{"compound": "wurtz-stannite AgCd2GaS4", "method": "HSE", "calculated minimum direct energy gap [eV]": 2.22, "calculated band gap with SOC [eV]": 2.22, "measured": "band gap = 2.28 eV (single crystal, 297 K, optical absorption edge)"}
{"compound": "Pb5TeO8", "space_group": "P2_1/c", "system": "(010)-oriented surface", "method": "r²SCAN", "remark": "on (010), nearest to O", "r2SCAN activation energy for H2 dissociation from the gas phase [eV]": 0.776, "ETS for H2 dissociation in r2SCAN [eV]": 0.78}
{"compound": "ScHf3S6", "space_group": "C2/m", "system": "(010)-oriented surface", "method": "r²SCAN+rVV10", "WF [eV]": 4.03}
{"compound": "HgIn4Te3", "space_group": "P-43m", "method": "HSE", "calculated band-gap energy [eV]": 0.00}
{"compound": "Ba(C3H2O3N3)2·2H2O", "space_group": "P-1", "method": "r²SCAN+rVV10", "calculated minimum direct energy gap [eV]": 5.04}
{"compound": "NiGa8Sn7F40", "space_group": "P1", "method": "r²SCAN", "ρ [g cm⁻³]": 4.82, "formation energy with respect to competing phases [meV/atom]": 30, "cohesive energy [eV atom⁻¹]": 4.18}
{"compound": "ZrTa2Pd9", "space_group": "I4/mmm", "method": "r²SCAN", "compression modulus [GPa]": 211}
{"compound": "Y2NiGaSi5", "space_group": "Amm2", "method": "r²SCAN", "modulus of elasticity in shear [GPa]": 59, "Young's modulus [GPa]": 146}
{"compound": "RbCr3O8", "space_group": "C2/m", "method": "HSE", "calculated band-gap energy [eV]": 3.20}
{"compound": "MnTaNbO6", "space_group": "P2_12_12", "system": "(011)-oriented surface", "method": "r²SCAN", "surface energy per unit area [J m-2]": 1.06}
{"compound": "YNiAl4", "space_group": "Cmcm", "system": "(112) surface", "method": "the study of adsorption in BEEF-vdW (on RPBE's structures)", "BEEF-vdW ensemble uncertainty in the Cl adsorption energy [eV]": 0.18}
{"compound": "MoAlGe", "space_group": "P3_212", "system": "(11-22)-oriented surface", "method": "r²SCAN", "surface energy per unit area [J m-2]": 2.09}